## NaLiHSiB3O8 in P21/c
MS2 results
bulk modulus B0: 58 GPa

## cubic rubidium tetrahydridoborate in F4̄3m
vdW-DF2 results
a: 6.996 Å

## CuCd(SeO3)2 in P21/c
LAK results
Cu spin magnetic moment ms: 0.71 μB

## ZrSiO4 in I41/amd, on the r2SCAN structure
r²SCAN0 results
computed band-gap energy: 7.63 eV
experiment: band gap 7.1 eV (estimate from synchrotron-excited luminescence spectra)

## spinel tritin tetranitride
r²SCAN+D4 results
isotropic modulus of rigidity: 109 GPa
isotropic modulus of elasticity E: 274 GPa
aggregate Poisson's ratio: 0.262
elastic constant C11: 288 GPa
elastic constant C12: 144 GPa
elastic constant C13: 144 GPa
experiment: shear modulus 64 GPa (γ, spinel, nanoindentation)

## tetragonal TiLi₂GeO₅ in P4/nmm
LDA results
a: 6.572 Å
length of lattice vector c: 4.270 Å
experiment: a = 6.611, c = 4.437 Å (X-ray powder diffraction)

## D023 hafnium trialuminide
LDA results
volume per atom: 16.3 Å^3/atom

## CaZn2 in Imma
optB88-vdW results
volume per atom: 20.8 Å^3/atom

## orthorhombic molybdenum boron carbide in Cmcm
PBE results
longitudinal acoustic velocity (vL): 8.14 km s⁻¹
transverse acoustic velocity: 4.68 km s⁻¹
ΘD: 706 K
experiment: Debye temperature 529 K (orthorhombic, calorimetric, counted per Mo atom only)

## orthorhombic elemental iodine
B3LYP results
remark: it relaxed far from the starting structure
a: 15.150 Å
b-axis lattice constant: 4.995 Å
length of lattice vector c: 10.105 Å
experiment: a = 4.79 Å (oC8, on the paper's own axes)

## Sr2PbO4-type dicadmium stannate
r²SCAN results
a: 5.585 Å
b-axis lattice constant: 9.938 Å
experiment: a = 5.546, b = 9.888, c = 3.193 Å (diffraction, on the paper's own axes)

## orthorhombic bismuthyl iodate in Pca2₁, based on the r²SCAN-rVV10 crystal structure
HSE06 results
computed band-gap energy: 3.54 eV
experiment: band gap 3.0 eV (powder, UV-vis diffuse reflectance)

## rock-salt titanium(III) nitride in Fm3̄m
RPBE results
bulk modulus B0: 263 GPa
experiment: bulk modulus 325 GPa (cubic)

## Nb2CAs MAX phase in P63/mmc
MS2 results
elastic constant C33: 366 GPa
elastic constant C44: 178 GPa
elastic constant C66: 117 GPa

## monoclinic EuK₂SiSe₅ in P2₁/c
LAK results
volume per atom: 29.5 Å^3/atom
experiment: volume 28.44 Å³/atom (171 K, diffraction)

## chalcopyrite copper iron disulfide
r²SCAN+D3 results
remark: D3 may have made this false; in its own antiferromagnetic order
net spin moment: 0.00 μB per atom

## triclinic Na₂Be₄B₄O₁₁ in P1
SCAN results
E_form: -2.73 eV atom⁻¹

## monoclinic lithium trihydrogen selenite in Pc
SCAN results
computed band-gap energy: 4.72 eV
experiment: optical gap 4.9 eV (single crystal, 293 K, optical absorption edge)

## orthorhombic PdSe2 in Pbca
HSEsol results
computed direct gap Eg^dir: 1.55 eV

## B2 caesium iodide
BEEF-vdW results
longitudinal acoustic velocity (vL): 2.00 km s⁻¹
transverse acoustic velocity: 1.16 km s⁻¹
ΘD: 101 K
experiment: longitudinal speed of sound 2.225 km/s (CsCl type, 286 K, Hill average of single-crystal elastic constants, ultrasonic pulse), transverse speed of sound 1.276 km/s (CsCl type, 286 K, Hill average of single-crystal elastic constants, ultrasonic pulse), Debye temperature 126 K (CsCl structure, 298 K, from elastic constants)

## rock-salt potassium bromide in Fm3̄m, crystal structure from r2SCAN with D4 dispersion
r²SCAN results
remark: of the electrons alone, at long wavelengths
optical index n: 1.57
optical birefringence: 0.000
experiment: refractive index 1.54 (IR window material)

## antifluorite dimagnesium silicide
revPBE results
a: 6.409 Å
experiment: a = 6.39 Å (β, cubic, precipitate phase in Al-Mg-Si alloys)

## rutile tin(IV) oxide in P4₂/mnm
r²SCANh results
remark: without LO-TO splitting
highest optical phonon frequency at Γ: 783 cm⁻¹
experiment: highest zone-centre phonon 782 cm⁻¹ (rutile, single crystal, B2g, Raman active)

## monoclinic SnCdNa₂S₄ in C2
rev-vdW-DF2 results
volume per atom: 26.7 Å^3/atom